Crystal & Space group & Case & measured & Theory & Remark & Result \\
\hline
Ni2LuSi2 & #139 & -3% (001) biaxial strain & - & PET-MAD-S 1.6 (machine-learned potential) & without LO-TO splitting & highest optical phonon frequency at Γ 403 1/cm \\
Ge4Sb3Br3 & P21/m & - & - & r²SCAN & doubtful: it includes the strain energy of another functional's geometry & E_f -0.07 eV per atom \\
BiSbTe3 & - & isolated sheet & - & PBEsol & - & lowest Γ-point phonon frequency excluding acoustic modes (imaginary reported as negative) 42.55 1/cm \\
ordered AlP0.375As0.625 & #160 & +2% (0001) biaxial strain & - & PET-OMAD-S (machine-learned potential) & - & volume per atom 22.6 Å³/atom \\
ordered Sc0.75Al0.25N & #12 & - & - & PBE & doubtful: it includes the strain energy of another functional's geometry & E_f -1.73 eV per atom \\
wurtzite ZnO & - & - & bulk modulus 141.4 GPa & PET-OMat-S (machine-learned potential) & - & incompressibility 124 GPa \\
Ga3AlP4 & Cm & - & - & HSE06@PBE & - & calculated minimum direct band gap 2.606 eV \\
Ca6SnSiN2 & Fm-3m & - & - & MACE-MPA-0 (machine-learned potential) & - & E_f -0.72 eV per atom \\
ordered Sn0.25Si0.25Ge0.5 & #115 & - & - & LDA & - & unit-cell parameter a 4.077 Å; length of lattice vector c 5.789 Å; D_calc 5.039 g/cm3; nearest-neighbor distance averaged over all atoms 2.462 Å; minimum distance from Ge to its nearest neighbors 2.422 Å; longest Ge–neighbour distance in the first coordination sphere 2.583 Å \\
Al2NiNb & #119 & -1.5% (001) biaxial strain & - & r²SCAN & - & electronic density of states near the Fermi level (within about 0.2 eV) 0.808 states/eV per atom; energy relative to the unstrained structure 4.667 meV atom⁻¹; average of the two in-plane principal stresses (tension taken as positive) -3.379 GPa \\
ScBN2 & #189 & - & - & rev-vdW-DF2 & - & electronic density of states near the Fermi level (within about 0.4 eV) 0.236 states/eV per atom \\
NbAlBa3O7 & #107 & - & - & SevenNet-l3i5 (machine-learned potential) & without LO-TO splitting & highest optical phonon frequency at Γ 698 1/cm \\
Gd2SeP & #166 & +1% (0001) biaxial strain & - & PBE & - & mean magnitude of the group velocity on the Fermi surface 3.958 10⁵ m/s; max. atomic spin moment ms 6.931 μ_B \\
Ti & P6/mmm & - & a = 4.627, c = 2.83 Å (polycrystal, X-ray diffraction); Ti (P63/mmc): density 4540 kg/m³ (at STP) & PBEsol & - & D_calc 4.823 g/cm3; nearest-neighbor distance averaged over all atoms 2.671 Å; unit-cell parameter a 4.515 Å; length of lattice vector c 2.800 Å; minimum Ti–neighbor distance d_min 2.607 Å \\
NaLaVO4 & I4mm & no spin & - & revPBE & - & ΔE with respect to the FM-initialized state 67.26 meV per V atom \\
MoTe2 & - & sheet, +1.5% uniaxial strain in its plane, at right angles to a shortest lattice vector & - & PBE & - & unit-cell parameter a 3.410 Å; lattice parameter b 6.457 Å; nearest-neighbor distance averaged over all atoms 2.739 Å; vertical height h between the lowest and highest atoms 4.113 Å; minimum distance from Mo to its nearest neighbors 2.697 Å; longest Mo–neighbour distance in the first coordination sphere 2.921 Å \\
SbTaS4 & #156 & - & - & PBE+D3(BJ) & - & D_calc 5.722 g/cm3; nearest-neighbor distance averaged over all atoms 2.546 Å; unit-cell parameter a 3.494 Å; length of lattice vector c 11.83 Å; mean bond length between the Ta site and its 6 nearest neighbours 2.497 Å \\
CoNiSi2 & Pmm2 & - & - & PBE & - & calculated bandgap energy 0.00 eV \\
ordered Sn0.5Si0.5O2 & #65 & - & - & PBE & - & electron effective mass m* 0.26 m0 \\
K2TaSbO6 & P4/mmm & - & - & HSE03 & - & calculated bandgap energy 1.58 eV \\
ordered Hf0.25Ti0.5Zr0.25O2 & #25 & +5.4% shear deformation between [010] and [001] & - & PBEsol & - & nearest-neighbor distance averaged over all atoms 1.979 Å; minimum distance from Hf to its nearest neighbors 2.011 Å; longest Hf–neighbour distance in the first coordination sphere 2.137 Å \\
Co9NbTaTi & #38 & - & - & PBE & doubtful: the average over energy may be far from the value at the Fermi level itself, and can even change the other way & electronic density of states near the Fermi level (within about 0.4 eV) 1.034 states/eV per atom \\
ordered KTa0.5Nb0.5S3 & #123 & - & - & SevenNet-l3i5 (machine-learned potential) & - & lowest Γ-point phonon frequency excluding acoustic modes (imaginary reported as negative) -94.22 1/cm \\
MgZnSnO4 & Imma & +3% biaxial strain in the (001) plane & - & PBEsol & doubtful & hole eff. mass (directional harmonic avg.) 1.533 m0 \\